Computed values

With optB88-vdW, we obtain for ordered K1.75Na0.25O in Imm2 a volume of 24 Å³ per atom. Calculations on TiWSi4 in C2/m with r2SCAN yield a volume of 14 Å³ per atom. Calculations on TaNb3C5 in Cm with PET-OMat-S (machine-learned potential) yield a volume of 12 Å³ per atom. With PBEsol, we obtain for Sr5Ga2 in C2/c a volume of 39 Å³ per atom. Calculations on ordered In0.2Al0.8Sb in I-4m2 with PBEsol yield a volume of 30 Å³ per atom. With HSE06, we obtain for ordered Hg0.5Zn0.5Se in Pmn21 a volume of 26 Å³ per atom. With r2SCAN, we obtain for Ba2Sr6Mg in Immm a volume of 53 Å³ per atom. Calculations on ordered PbS0.5Se0.5 in P4/nmm with HSE06 yield a volume of 28 Å³ per atom. With SevenNet-0 (machine-learned potential), we obtain for AuSbO2 in R-3m a volume of 18 Å³ per atom. With EAM (force field), we obtain for Ni5Cu2Au2 in Immm a volume of 12 Å³ per atom. With r2SCAN, we obtain for Sr2Pt4GeSb3 in P-4m2 a volume of 22 Å³ per atom. With r2SCAN, we obtain for Ca3InO in P63/mmc a volume of 24 Å³ per atom. Calculations on Cu5PdAu6In4 in Fmmm with PET-OMAD-S (machine-learned potential) yield a volume of 16 Å³ per atom. With r2SCAN, we obtain for Hf5Pd in P2/m a volume of 21 Å³ per atom. Calculations on titanium disilicide in P21/m with HSE06 yield a volume of 14 Å³ per atom. Experiment gives TiSi2 (Fddd) a volume of 14.14 Å³/atom (diffraction). Calculations on W4S4Te3Se in Cm with r²SCAN+D3(BJ) yield a volume of 21 Å³ per atom. Calculations on CaFeCoC2 in I-4m2 with r2SCAN yield a volume of 11 Å³ per atom. Calculations on Ir4Rh5Ni in P4/mmm with PBEsol yield a volume of 13 Å³ per atom. Calculations on Fe2CoPt in I-4m2 with PBEsol yield a volume of 12 Å³ per atom. Calculations on ordered MnAl0.5Ga2.5 in C222 with r2SCAN yield a volume of 15 Å³ per atom. With PBEsol, we obtain for SrCaMg4Ag8 in P4/mmm a volume of 20 Å³ per atom. With r2SCAN, we obtain for V2Cu5Ni in P-4m2 a volume of 12 Å³ per atom. With r²SCAN+D3(BJ), we obtain for ordered W0.5Mo0.5S2 in Pc a volume of 18 Å³ per atom. With r2SCAN, we obtain for Cs2TeCl4I2 in I4/mmm a volume of 38 Å³ per atom. With r²SCAN+rVV10, we obtain for Rh2NiZn3 in P-3m1 a volume of 13 Å³ per atom. Calculations on Ga4Si2TeSe in I-4 with MS-PBEl yield a volume of 25 Å³ per atom. With r2SCAN, we obtain for Ag7In3 in C2/m a volume of 19 Å³ per atom. With r2SCAN, we obtain for TaNbIn in I4mm a volume of 19 Å³ per atom. With PBEsol, we obtain for Ca2Mg2SiGe in Imma a volume of 23 Å³ per atom. Calculations on TaNbSn in I4mm with r2SCAN yield a volume of 19 Å³ per atom. With PET-MAD-S 1.6 (machine-learned potential), we obtain for La2C2N4ClF in Pm a volume of 15 Å³ per atom. With AM05, we obtain for Li2BeGeSe4 in I-4 a volume of 22 Å³ per atom.